First-principles data

crystal, symmetry, system, lab value, method, remark, result
Fe5Hf, F-43m, -, -, LDA, -, total magnetic moment per atom 1.73 μB/atom
TiMnPtAl, F-43m, -, -, PBEsol, -, bulk modulus B 211 GPa
AlPO4, Cmcm, "neutral P vacancy, 48-atom cell, from the pure elements", -, AM05, doubtful: it includes the strain energy of another functional's geometry, formation enthalpy 15.66 eV
AsCu2P2SbSn2, C2, -, -, PBEsol, -, electronic DOS in a window of about ±0.4 eV centered on the Fermi energy 0.401 states/eV per atom; excess enthalpy over a mechanical mixture of C2 Cu2Sn2P3Sb and C2 Cu2Sn2As3Sb -1.270 meV/atom
AlCo2CrY2, C2/m, -, -, r2SCAN, -, total magnetic moment per atom 0.74 μB/atom
O4SrW, C2/c, -, -, HISS, doubtful: the cell isn't fully relaxed, calculated largest E_g near the Fermi energy 7.058 eV; calculated energy gap between occupied and unoccupied states 7.058 eV
Mo2SeTe3, C2/m, "sheet, 2L", -, rMS-RPBEl, -, calculated E_g 1.08 eV
C3N2H4I, C2/m, "sheet, 2L", -, HSEsol, -, ionization energy 6.22 eV
AlInS3, C2/m, "sheet, 1L", -, r2SCAN+D3(BJ)-ATM, -, enthalpy of formation -0.95 eV per atom
AgGaS4Zn2, I-42m, "(100)-oriented surface, t_film = 8.2 Å", -, PBEsol, -, γ_surf 0.79 J m-2
Ge2SrZn2, P4/nmm, -, "Ge2SrZn2 (I4/mmm): band gap 0 eV (metallic, no gap)", HSE12s, -, calculated E_g 0.00 eV
Mg2MnS6Sc2, -, "(110) film, slab thickness of about 10 Å, indexed in the ordered cell, S atoms nearest the surface replaced with Se", -, PBEsol+DMFT, -, maximum long-time d-shell magnetic moment in the paramagnetic phase 4.745 μ_B; largest instantaneous d-electron local moment 4.772 μ_B
BaCdOS, P63mc, "(11-20)-oriented surface, t_film = 4.2 Å", -, r2SCAN+D3(BJ), -, ionization energy 4.72 eV
cinnabar-type HgO, -, "As atom occupying an O lattice site (AsO), 1-in-12 replacement", -, rVV10, -, total spin magnetic moment of the cell 1 μ_B; largest local magnetic moment (spin contribution) 0.298 μ_B
PdSbSr, P63/mmc, "(11-20)-oriented surface, t_film = 4.5 Å", -, PBEsol, -, γ_surf 0.87 J m-2
AgMgZr, P4/nmm, "(110)-oriented surface, t_film = 11.6 Å", -, HSE12, -, electronic DOS in a window of about ±0.2 eV centered on the Fermi energy 0.521 states/eV per atom
OSbSe, C2, "sheet, 4L", -, r2SCAN+D3(BJ), -, calculated E_g 1.52 eV
CN2Zr8, C2/m, "(001)-oriented surface, t_film = 14.6 Å", -, SOGGA, doubtful: it includes the strain energy of another functional's geometry, γ_surf 1.73 J m-2
N5NbTa4, Cm, "vanadium atom occupying a Ta lattice site (site 3 of 4), 1-in-12 replacement", -, r2SCAN+SOC, -, electronic DOS in a window of about ±0.4 eV centered on the Fermi energy 0.053 states/eV per atom
USeO5, P21/m, "P substituting for O (site 1 of 3), 1 in 20", -, rVV10, -, length of lattice vector a 4.373 angstrom; lattice parameter b 9.654 angstrom; lattice parameter c 5.415 angstrom; ⟨d_NN⟩ at the dopant site 2.241 angstrom; per-atom volume change ΔV/V_0 5.168 %
SbAsTe3, C2/m, "Si substituting for Sb, 1 in 6", -, r2SCAN+D3(BJ), -, length of lattice vector a 14.69 angstrom; lattice parameter b 4.112 angstrom; lattice parameter c 10.23 angstrom; mean dopant–neighbour distance over the 6 closest atoms 2.810 angstrom; per-atom volume change ΔV/V_0 -1.973 %
Al2Co3Mo3, R32, "(10-10)-oriented surface, t_film = 8.0 Å", -, HSE12s, -, electronic DOS in a window of about ±0.2 eV centered on the Fermi energy 0.588 states/eV per atom
stibnite Sb2S3, Pnma, "V substituting for Sb (3-fold site), 12.5% V", -, PBEsol+SOC, -, total spin magnetic moment of the cell 1.998 μ_B; largest local magnetic moment (spin contribution) 1.899 μ_B; maximum magnitude of the site-projected orbital moment 0.072 μ_B
AgSnY2, P4/mmm, "neutral Sn vacancy (VSn), 32-atom cell, μ_i = μ_i(pure element)", -, HSE06, doubtful: it includes the strain energy of another functional's geometry, formation enthalpy 2.38 eV
Pb5S5SeSn, Pm, -, -, r2SCAN-L, doubtful: it includes the strain energy of another functional's geometry, excess enthalpy over a mechanical mixture of P2/m Pb5SnS6 and P2/m Pb5SnSe6 0.400 meV/atom
AlTaTi, P63/mmc, "(10-10)-oriented surface, t_film = 7.9 Å", -, HSE12, -, electronic DOS in a window of about ±0.2 eV centered on the Fermi energy 0.517 states/eV per atom
La3Pt3Ge, P-1, -, -, r2SCAN, -, length of lattice vector a 4.254 angstrom; lattice parameter b 5.963 angstrom; lattice parameter c 14.34 angstrom; ρ 10.62 g/cm^3; average nearest-neighbor distance 2.850 angstrom; closest atom–atom distance 2.497 angstrom
PtAu3, C2/m, -, -, HISS, -, electronic DOS in a window of about ±0.4 eV centered on the Fermi energy 0.185 states/eV per atom
Br2Ca3ClP, P4/mmm, -, -, PET-OMAD-S (machine-learned potential), -, volume per atom 27.1 Å³ per atom
HfPt3Pd4, Immm, "(010) surface, 9.9 Å film", -, LDA, -, electron work function 5.05 eV
Ag7Cu, Cmmm, "(100)-oriented surface, t_film = 7.8 Å", -, LDA, doubtful: it includes the strain energy of another functional's geometry, γ_surf 1.35 J m-2
3C-IrO3Sr, -, "(001)-oriented surface, t_film = 8.3 Å", "IrO3Sr (orthorhombic perovskite, Pnma): work function 5.3 eV (film, XPS secondary electron cut-off)", PBEsol, -, electron work function 5.15 eV